Calculated properties

PBEsol run on BaAl2Se4 in I4/m (remark: without LO-TO splitting) finished: top optical phonon = 429 cm-1
HSE06 run on MgNiAgIn in F-43m finished: lowest optical phonon at the zone centre (negative if imaginary) = 94.50 cm⁻¹
AM05 run on chalcopyrite-type CuPN2, uniaxially strained by +1.6% along [001] finished: volume = 9.6 Å³/atom
CAM-B3LYP+SOC run on HfThI8 in I-4m2 finished: calculated smallest direct gap = 4.649 eV
HSE06 run on Sr2SnPbSi in Pm, in the unit cell of Sr2SnSiGe (remark: without LO-TO splitting) finished: top optical phonon = 331 cm-1
PET-OMAD-S (machine-learned potential) run on InGa6As5Sb2 in Imm2 finished: lowest optical phonon at the zone centre (negative if imaginary) = 34.07 cm⁻¹
r2SCAN run on W2Mn3CoGa2 in I4mm finished: volume = 12.6 Å³/atom
MACE-MPA-0+D3(BJ) (machine-learned potential) run on body-centered cubic sulfur hexafluoride (remark: without LO-TO splitting) finished: top optical phonon = 805 cm-1
r2SCAN run on KCoO2 in P4/nmm, -2% (001) biaxial strain (remark: not the ground state) finished: lowest optical phonon at the zone centre (negative if imaginary) = 101.0 cm⁻¹
SevenNet-l3i5 (machine-learned potential) run on CaYLiS3 in C2/m finished: volume = 21.4 Å³/atom
PET-OMat-S (machine-learned potential) run on Ge4S6SeTe in R3m finished: volume = 21.6 Å³/atom
r2SCAN+SOC run on MoAl4 in I4/m finished: volume = 15.1 Å³/atom
DD-PBE0 run on TiGeO4 in Cmmm finished: calculated band gap = 2.80 eV
vdW-DF2 run on ZrAu2Al in P6_3/mmc finished: volume = 20.4 Å³/atom
PBEsol run on KHIBr in P6_3mc finished: energy of formation = -1.00 eV/atom
TM run on NaGaSe2 in I-42d finished: volume = 25.4 Å³/atom
HSE06 run on lead dioxide in I4/m, uniaxially strained by -1.5% along [110] finished: lattice constant c = 3.354 Å, density = 7.652 g/cm³, mean distance to the nearest neighbour = 2.150 Å, shortest distance from Pb to its first shell of neighbours = 2.141 Å, longest distance from Pb to its first shell of neighbours = 2.206 Å, mean transverse strain = 0.474 %; vs expt.: unstrained PbO2 (plattnerite, P42/mnm): density = 9.64 g/cm³
HSE06 run on SrGaN in P4/nmm finished: volume = 18.7 Å³/atom
PBEsol run on WMoCSi in Pmm2 finished: density of states within about 0.2 eV of the Fermi level = 0.465 states/eV per atom, mean Fermi velocity = 3.955 10⁵ m/s, shear modulus (Hill average) = 111.8 GPa, Young's modulus (Hill average) = 294.1 GPa, Drude plasma energy (mean over directions) = 4.336 eV, resistivity times mean free path, ρλ (mean over directions) = 12.67 10⁻¹⁶ Ω m²
evGW@r2SCAN run on AgCu2PS4 in Pmn2_1, [010] axis strained by +2.4%, remaining dimensions unchanged finished: calculated band gap = 2.17 eV
HSE06+D3 run on InFBrI in R3m finished: density = 5.588 g/cm³, mean distance to the nearest neighbour = 2.648 Å, lattice constant a = 3.979 Å, lattice constant c = 22.14 Å, mean distance from the In site to its 3 nearest neighbours = 2.298 Å
AM05 run on Mo2Pt3Ag3 in Amm2 (remark: doubtful: it includes the strain energy of another functional's geometry) finished: energy of formation = 0.23 eV/atom
SOGGA11-X run on In3GaAlP5 in R3m, in the unit cell of In3GaAlAs5 finished: calculated band gap = 2.72 eV
HSE06 run on LaAu3B in Pm-3m finished: lowest optical phonon at the zone centre (negative if imaginary) = -109.6 cm⁻¹
PBEsol run on Ta2NbRu6Pt3 in C2/m finished: volume = 14.5 Å³/atom
evGW0@r2SCAN run on 1T-tin diselenide, -1.5% (0001) biaxial strain finished: calculated band gap = 1.39 eV; vs expt.: SnSe2 (P-3m1): band gap = 1.0 eV (n-type)
rVV10 run on HfV3S3Se5 in Pm, in the unit cell of HfPt3S3Se5 finished: net moment = 0.28 μB/atom
PBEsol run on Na4Be4AsP3 in Imm2 (remark: without LO-TO splitting) finished: top optical phonon = 665 cm-1
r2SCAN run on Cd2GeSe4 in I-42m, +1.6% (001) biaxial strain (remark: without LO-TO splitting) finished: top optical phonon = 282 cm-1
r2SCAN run on yttrium sulfide in C2/c finished: mean distance from the Y site to its 6 nearest neighbours = 2.743 Å
PBEsol run on LaTaSe4 in Cmc2_1 finished: volume = 25.1 Å³/atom
r2SCAN run on barium bismuthate in R3 (remark: without LO-TO splitting) finished: top optical phonon = 557 cm-1; vs expt.: BaBiO3 (monoclinic distorted perovskite, C2/m): highest zone-centre phonon = 570 cm⁻¹ (Raman scattering)